Computed values

Calculations on Ag5Pb2O6 (silver lead oxide) (space group C2/m) with PET-MAD, harmonic (on a structure that the potential relaxed and DFT didn't) yield a minimum optical mode frequency at Γ from a machine-learning force field (MLFF, imaginary modes negative) of -44 cm-1, a highest Γ-point phonon frequency without LO-TO splitting (machine-learning potential) of 500 cm-1, a lowest vibrational wavenumber among modes that double the unit cell (machine-learned force field, negative when imaginary) of -60 cm-1, an imaginary soft-mode frequency from an ML potential (most negative value, 0 if none) of -60 cm-1 and a highest phonon frequency from a machine-learned interatomic potential of 503 cm-1.
In the lab, AgI (P63mc) shows a highest zone-centre phonon of 112 cm⁻¹ (nanostructure, Raman scattering). Calculations on silver iodide (space group Pnma) with PET-MAD, harmonic (on a structure that the potential relaxed and DFT didn't) yield a minimum optical mode frequency at Γ from a machine-learning force field (MLFF, imaginary modes negative) of 14 cm-1, a highest Γ-point phonon frequency without LO-TO splitting (machine-learning potential) of 123 cm-1, a lowest vibrational wavenumber among modes that double the unit cell (machine-learned force field, negative when imaginary) of 10 cm-1, an imaginary soft-mode frequency from an ML potential (most negative value, 0 if none) of 0 cm-1, a highest phonon frequency from a machine-learned interatomic potential of 131 cm-1 and a MLIP-predicted mean phonon wavenumber of 69 cm-1.
Calculations on BaSb2O4 (space group Pbcn) with a learned potential, harmonic, on a structure that the potential relaxed and DFT didn't yield a minimum optical mode frequency at Γ from a machine-learning force field (MLFF, imaginary modes negative) of -24 cm-1, a highest Γ-point phonon frequency without LO-TO splitting (machine-learning potential) of 666 cm-1, a lowest vibrational wavenumber among modes that double the unit cell (machine-learned force field, negative when imaginary) of 8 cm-1, an imaginary soft-mode frequency from an ML potential (most negative value, 0 if none) of -24 cm-1 and a highest phonon frequency from a machine-learned interatomic potential of 674 cm-1.
With PET-OMat, harmonic (on a structure that the potential relaxed and DFT didn't), we obtain for Mn2CoH5 (manganese cobalt hydride) (space group I4mm) a minimum optical mode frequency at Γ from a machine-learning force field (MLFF, imaginary modes negative) of -405 cm-1, a highest Γ-point phonon frequency without LO-TO splitting (machine-learning potential) of 1610 cm-1, a lowest vibrational wavenumber among modes that double the unit cell (machine-learned force field, negative when imaginary) of -442 cm-1, an imaginary soft-mode frequency from an ML potential (most negative value, 0 if none) of -442 cm-1 and a highest phonon frequency from a machine-learned interatomic potential of 1684 cm-1.
Calculations on K3TaSe6 (potassium tantalum selenide) (space group P-42m) with PET-MAD, harmonic (on a structure that the potential relaxed and DFT didn't) yield a minimum optical mode frequency at Γ from a machine-learning force field (MLFF, imaginary modes negative) of -37 cm-1, a highest Γ-point phonon frequency without LO-TO splitting (machine-learning potential) of 289 cm-1, a lowest vibrational wavenumber among modes that double the unit cell (machine-learned force field, negative when imaginary) of -33 cm-1, an imaginary soft-mode frequency from an ML potential (most negative value, 0 if none) of -37 cm-1 and a highest phonon frequency from a machine-learned interatomic potential of 293 cm-1.
Calculations on Cs2ThBr6 (cesium thorium bromide) (space group Fm-3m) (at: X) with PET-MAD, harmonic (on a structure that the potential relaxed and DFT didn't) yield a minimum optical mode frequency at Γ from a machine-learning force field (MLFF, imaginary modes negative) of -11 cm-1, a highest Γ-point phonon frequency without LO-TO splitting (machine-learning potential) of 179 cm-1, a lowest vibrational wavenumber among modes that double the unit cell (machine-learned force field, negative when imaginary) of 5 cm-1, an imaginary soft-mode frequency from an ML potential (most negative value, 0 if none) of -11 cm-1, a highest phonon frequency from a machine-learned interatomic potential of 197 cm-1 and a machine-learned force field (MLFF) lowest vibrational frequency ω_min at the X point of the Brillouin zone (imaginary values given as negative) of 5 cm-1.
With PET-OMat, harmonic (on a structure that the potential relaxed and DFT didn't), we obtain for Ni2Mn3F10 (nickel manganese fluoride) (space group C2/m) a minimum optical mode frequency at Γ from a machine-learning force field (MLFF, imaginary modes negative) of 77 cm-1, a highest Γ-point phonon frequency without LO-TO splitting (machine-learning potential) of 462 cm-1, a lowest vibrational wavenumber among modes that double the unit cell (machine-learned force field, negative when imaginary) of 57 cm-1, an imaginary soft-mode frequency from an ML potential (most negative value, 0 if none) of 0 cm-1, a highest phonon frequency from a machine-learned interatomic potential of 492 cm-1 and a MLIP-predicted mean phonon wavenumber of 251 cm-1.
Calculations on Cs2FeO5As (space group Ama2) with a learned potential, harmonic, on a structure that the potential relaxed and DFT didn't yield a minimum optical mode frequency at Γ from a machine-learning force field (MLFF, imaginary modes negative) of 33 cm-1, a highest Γ-point phonon frequency without LO-TO splitting (machine-learning potential) of 887 cm-1, a lowest vibrational wavenumber among modes that double the unit cell (machine-learned force field, negative when imaginary) of 11 cm-1 and a highest phonon frequency from a machine-learned interatomic potential of 905 cm-1.
Calculations on Sr3Ir2O9 (strontium iridium oxide) (space group P1) with PET-OMat, harmonic, on a structure that the potential relaxed and DFT didn't yield a minimum optical mode frequency at Γ from a machine-learning force field (MLFF, imaginary modes negative) of 51 cm-1, a highest Γ-point phonon frequency without LO-TO splitting (machine-learning potential) of 732 cm-1, a lowest vibrational wavenumber among modes that double the unit cell (machine-learned force field, negative when imaginary) of 26 cm-1, an imaginary soft-mode frequency from an ML potential (most negative value, 0 if none) of 0 cm-1, a highest phonon frequency from a machine-learned interatomic potential of 734 cm-1 and a MLIP-predicted mean phonon wavenumber of 293 cm-1.
Calculations on Ba3VO3(BO3) (space group P-3) with a learned potential, harmonic, on a structure that the potential relaxed and DFT didn't yield a minimum optical mode frequency at Γ from a machine-learning force field (MLFF, imaginary modes negative) of -195 cm-1, a highest Γ-point phonon frequency without LO-TO splitting (machine-learning potential) of 1217 cm-1, a lowest vibrational wavenumber among modes that double the unit cell (machine-learned force field, negative when imaginary) of -195 cm-1, an imaginary soft-mode frequency from an ML potential (most negative value, 0 if none) of -195 cm-1 and a highest phonon frequency from a machine-learned interatomic potential of 1233 cm-1.
Calculations on Fe3Br5F2 (space group C2/m) with PET-OMat, harmonic, on a structure that the potential relaxed and DFT didn't yield a minimum optical mode frequency at Γ from a machine-learning force field (MLFF, imaginary modes negative) of -464 cm-1 and a highest Γ-point phonon frequency without LO-TO splitting (machine-learning potential) of 769 cm-1.
With a learned potential, harmonic, on a structure that the potential relaxed and DFT didn't, we obtain for RbAu3S2 (rubidium gold sulfide) (space group P-3m1) (element: Rb) a minimum optical mode frequency at Γ from a machine-learning force field (MLFF, imaginary modes negative) of 48 cm-1, a highest Γ-point phonon frequency without LO-TO splitting (machine-learning potential) of 352 cm-1, a lowest vibrational wavenumber among modes that double the unit cell (machine-learned force field, negative when imaginary) of 25 cm-1, an imaginary soft-mode frequency from an ML potential (most negative value, 0 if none) of 0 cm-1, a highest phonon frequency from a machine-learned interatomic potential of 359 cm-1 and a MLIP-predicted mean phonon wavenumber of 141 cm-1.
With a learned potential, harmonic, on a structure that the potential relaxed and DFT didn't, we obtain for TlNiCoSe2 (space group I-4m2) a minimum optical mode frequency at Γ from a machine-learning force field (MLFF, imaginary modes negative) of 49 cm-1, a highest Γ-point phonon frequency without LO-TO splitting (machine-learning potential) of 240 cm-1, a lowest vibrational wavenumber among modes that double the unit cell (machine-learned force field, negative when imaginary) of 31 cm-1, an imaginary soft-mode frequency from an ML potential (most negative value, 0 if none) of 0 cm-1, a highest phonon frequency from a machine-learned interatomic potential of 246 cm-1 and a MLIP-predicted mean phonon wavenumber of 133 cm-1.
Calculations on Li4BN2(N3) (space group P4/mmm) with PET-MAD, harmonic (on a structure that the potential relaxed and DFT didn't) yield a minimum optical mode frequency at Γ from a machine-learning force field (MLFF, imaginary modes negative) of 73 cm-1, a highest Γ-point phonon frequency without LO-TO splitting (machine-learning potential) of 2237 cm-1, a lowest vibrational wavenumber among modes that double the unit cell (machine-learned force field, negative when imaginary) of 39 cm-1, an imaginary soft-mode frequency from an ML potential (most negative value, 0 if none) of 0 cm-1, a highest phonon frequency from a machine-learned interatomic potential of 2321 cm-1 and a MLIP-predicted mean phonon wavenumber of 529 cm-1.
Calculations on Ti2Pt2BeSi (titanium platinum beryllium silicide) (space group P21/m) (element: Be) with PET-MAD, harmonic (on a structure that the potential relaxed and DFT didn't) yield a minimum optical mode frequency at Γ from a machine-learning force field (MLFF, imaginary modes negative) of 85 cm-1, a highest Γ-point phonon frequency without LO-TO splitting (machine-learning potential) of 544 cm-1, a lowest vibrational wavenumber among modes that double the unit cell (machine-learned force field, negative when imaginary) of 58 cm-1, an imaginary soft-mode frequency from an ML potential (most negative value, 0 if none) of 0 cm-1, a highest phonon frequency from a machine-learned interatomic potential of 555 cm-1 and a MLIP-predicted mean phonon wavenumber of 240 cm-1.
With a learned potential, harmonic, on a structure that the potential relaxed and DFT didn't, we obtain for Na2CdGeO4 (space group I-42m) a minimum optical mode frequency at Γ from a machine-learning force field (MLFF, imaginary modes negative) of 118 cm-1, a highest Γ-point phonon frequency without LO-TO splitting (machine-learning potential) of 749 cm-1, a lowest vibrational wavenumber among modes that double the unit cell (machine-learned force field, negative when imaginary) of 54 cm-1, an imaginary soft-mode frequency from an ML potential (most negative value, 0 if none) of 0 cm-1, a highest phonon frequency from a machine-learned interatomic potential of 784 cm-1 and a MLIP-predicted mean phonon wavenumber of 335 cm-1.